Simulation summary

compound; symmetry; case; method; result; lab value
ZnFe4; Fmmm; -; DFT-r2SCAN; lowest E_f (antisite pair) 0.31 eV; -
chalcopyrite CuInSe2; I-42d; -; HSEsol; V/N 23.9 Å3/atom; volume 24.24 Å³/atom (diffraction)
Mg2SrN2; P-3m1; (10-12)-oriented surface; r2SCAN+rVV10; surface energy 1.20 J m⁻²; -
Al14Mg3O24; Cm; -; DD-r2SCANH; DD-r²SCANH Eg(min. direct) − Eg(fundamental) 0.15 eV; -
Nb2Ba3O7; I4/mmm; -; r2SCAN+rVV10; "shear modulus 71 GPa; elastic modulus 184 GPa"; -
NbTe3; P21/m; (101)-oriented surface; rev-vdW-DF2; vacuum work function 4.61 eV; -
BiAgOTe; P4/nmm; -; r2SCAN+rVV10; "(001) surface energy (lowest-energy termination) 0.52 J m⁻²; work function of the most stable (001) termination 5.31 eV"; -
TmNaS2; R-3m; -; r2SCAN+rVV10; E_f -2.17 eV/atom; -
Lu2BaSe4; Pnma; -; DFT-r2SCAN; "shear modulus 33 GPa; elastic modulus 83 GPa"; -
Hf15SrSi16; Cm; -; DFT-r2SCAN; E_f -0.76 eV/atom; -
ordered Zr3Ge0.0625Si0.9375; P1; -; DFT-r2SCAN; "calculated density 6.11 g cm⁻³; energy relative to the most stable decomposition products 23 meV per atom; cohesive energy of the solid 6.02 eV/atom; total density of states (TDOS) at EF 1.01 per eV per atom"; -
ZrY4N5; I4/mmm; -; DFT-r2SCAN; net magnetization 0.00 μB per atom; -
Ni2SmP2; I4/mmm; (102)-oriented surface, spin-restricted; DFT-r2SCAN; vacuum work function 4.13 eV; -
weberite-type NbPr3O7; -; -; DFT-r2SCAN; V/N 14.7 Å3/atom; -
La5Si4; P41212; -; DFT-r2SCAN; bulk elastic modulus 59 GPa; -
Al2Pt3Sr; P6/mmm; (20-21)-oriented surface; DFT-r2SCAN; surface energy 1.37 J m⁻²; -